DFT results

| compound | space group | case | theory | remark | result | lab value |
|---|---|---|---|---|---|---|
| SrCrAsO6 | P312 | - | r2SCAN+U | - | √⟨u_c²⟩ of Sr at 298 K 0.076 Å; rms displacement of Sr perpendicular to c at 298 K 0.098 Å; √⟨u_c²⟩ of Cr at 298 K 0.084 Å; rms displacement of Cr perpendicular to c at 298 K 0.066 Å; √⟨u_c²⟩ of As at 298 K 0.084 Å; rms displacement of As perpendicular to c at 298 K 0.065 Å | - |
| Bi2TeSe2 | R3m | - | r2SCAN+SOC | The undoped crystal's own electrons and holes change the coefficient by 10 μV/K or more up to 10¹⁸ per cm³ at 300 K, up to 10¹⁹ at 600 K and up to 10²⁰ at 900 K, and the second set's often at heavier doping and lower temperature too. Those values, of which some even have their sign reversed, hang on the gap, and on giving electrons and holes the same relaxation time. r2SCAN usually makes a gap too narrow. HSE06 gives these bands a gap of 0.05 eV | S$_{undoped}$(600 K) -6 μV K⁻¹; S$_{undoped}$(900 K) -6 μV K⁻¹ | - |
| LiNa$_4$O$_6$Os | C2/m | - | r2SCAN shifted to the HSE06 gap | - | direct absorption coefficient at 589 nm 2.5 per μm | - |
| α-lithium iridate | - | - | optB88-vdW | - | μ$_{spin}$(Ir) 0.00 μ_B | ordered moment = 0.4 μB (for Ir, 5.9 K, neutron powder diffraction) |
| CoIrSb$_2$ | P$\bar{3}$m1 | 193Ir Mössbauer spectroscopy | r²SCAN | - | iridium quadrupole splitting Δ -2.05 mm/s; principal component of the electric field gradient at the iridium site -13.3 ×10²¹ V/m²; asymmetry parameter of the electric field gradient at Ir 0.03 | - |
| La2Pt2Zn | P4/mbm | - | r²SCAN | - | asymmetry parameter of the electric field gradient at La 0.39; principal component of the electric field gradient at the platinum site 22.2 ×10²¹ V/m²; asymmetry parameter of the electric field gradient at Pt 0.50 | - |
| MgNiO$_3$ | R$\bar{3}$ | p-type transport | HSE06+SOC | The holes are so heavy that they may hop rather than move in bands, which the calculation assumes | largest ratio of power factor to scattering time at 300 K 30 ×10¹⁰ W/(m K² s); largest ratio of power factor to scattering time at 600 K 35 ×10¹⁰ W/(m K² s); largest ratio of power factor to scattering time at 900 K 34 ×10¹⁰ W/(m K² s) | - |
| N$_3$ScY$_2$ | P$\bar{3}$m1 | interstitial nitrogen (N$_{i}$) | HSE | - | (2+/1+) double donor level above the valence band 0.18 eV; (2+/1+) double donor level below the conduction band 0.81 eV; (1+/0) donor level above the valence band 0.74 eV; (1+/0) donor level below the conduction band 0.26 eV; (0/1-) acceptor level above the valence band 0.80 eV; (0/1-) acceptor level below the conduction band 0.19 eV | - |
| CrNi$_3$Pd$_4$ | C2/m | - | r²SCAN | - | Cr 3d PDOS at E$_F$ (states/eV/Cr atom) 1.15; Ni 3d PDOS at E$_F$ (states/eV/Ni atom) 1.29; Pd 4d PDOS at E$_F$ (states/eV/Pd atom) 0.61 | - |
| ordered Sc$_{0.5}$Al$_{0.5}$N | Pmc2$_1$ | p-type transport | PBEsol on HSE06 bands | - | 300 K charge-carrier drift mobility parallel to the a-axis 21 cm²/(V s); μ$_{drift}$ (∥ b, 300 K) 34 cm²/(V s); c-axis drift mobility (300 K) 25 cm²/(V s) | - |
| La$_2$O$_{11}$Te$_4$ | C2/c | p-type transport | HSE06+SOC | - | largest ratio of power factor to scattering time at 300 K 5.4 ×10¹⁰ W/(m K² s); largest ratio of power factor to scattering time at 600 K 8.9 ×10¹⁰ W/(m K² s); largest ratio of power factor to scattering time at 900 K 11 ×10¹⁰ W/(m K² s) | - |
| Hf$_3$N$_2$O$_3$ | Cm | manganese at the hafnium position (Mn$_{Hf}$), site 2a at 0.73 0 0.88, in the growth that favours it most | r2SCAN with HSE06 band edges | - | formation energy (E$_F$ = E$_g$/2) 2.02 eV | - |
| orthorhombic FeSe$_2$ (001) deposited on orthorhombic BaPdS$_2$ (110) | - | - | r2SCAN+rVV10 with HSE06 band edges | - | valence band offset (FeSe$_2$ relative to BaPdS$_2$) 0.34 eV; conduction band offset (FeSe$_2$ relative to BaPdS$_2$) 0.69 eV | - |
| AuCrTi$_2$ | P4/mmm | - | r²SCAN | - | mean spins by Hirshfeld partitioning (Cr) 1.16 μB | - |
| Co$_2$MnSc$_2$ | Immm | - | r2SCAN+SOC | - | Mn orbital magnetic moment (spin quantization axis along c) 0.019 μ_B; orbital contribution to the Sc magnetic moment with spins oriented along the a axis -0.007 μ_B; orbital contribution to the Mn magnetic moment with spins oriented along the a axis 0.005 μ_B | - |
| LiEu2IrO6 | P21/c | - | r²SCAN | - | principal component of the electric field gradient at the iridium site 3.52 ×10²¹ V/m²; asymmetry parameter of the electric field gradient at Ir 0.59 | - |
| amorphous Si39Ca36Mg25 | - | - | r²SCAN | a learned potential made the glass; the density missed its lab check | mean coordination by solid-angle shells 11.213; mean bond length by solid-angle shells 3.206 Å | - |
| orthorhombic bismuth tantalate | - | titanium at the tantalum position (Ti$_{Ta}$), in the growth that favours it most | r2SCAN with HSE06 band edges | further charges may be stable | ΔE$_f$(q = +1) with the Fermi energy at the VBM 0.42 eV | - |
| Ba3YIr2O9 | P-3m1 | - | r²SCAN | - | D(E$_F$) with spin-orbit interaction 0.25 per eV per atom | - |
| CsHgPaBr6 | P-31c | - | r2SCAN+rVV10 | - | Hg NQCC (absolute value) 28.3 MHz; highest Hg NQR frequency 14.1 MHz | - |
| Rb2MnTe2 | Ibam | - | r2SCAN+SOC | - | orbital contribution to the Mn magnetic moment with spins oriented along the a axis 0.033 μ_B; Mn orbital magnetic moment (spin quantization axis along b) 0.032 μ_B | - |
| double perovskite Ba$_2$CaO$_6$Te | - | lanthanum at the barium position (La$_{Ba}$), in the growth that favours it most | r2SCAN with HSE06 band edges | further charges may be stable | ΔE$_f$(q = +1) with the Fermi energy at the VBM -2.06 eV | - |
| Au$_2$Pd$_6$Y | P4$_2$/mnm | - | r²SCAN | - | principal component of the electric field gradient at the gold site -9.89 ×10²¹ V/m²; asymmetry parameter of the electric field gradient at Au 0.29; Au NQCC (absolute value) 131 MHz; highest Au NQR frequency 66.3 MHz | - |
| CLa$_2$MnZn | P4/mmm | - | r2SCAN+SOC | - | Mn orbital magnetic moment (spin quantization axis along c) -0.003 μ_B; orbital contribution to the Mn magnetic moment with spins oriented along the a axis 0.002 μ_B | - |